According to r2SCAN, TaNi₃ (space group Cmcm) has a volume per atom of 12.0 A^3/atom. In the lab, TaNi3 (Pmmn) shows a volume of 12.34 Å³/atom (diffraction).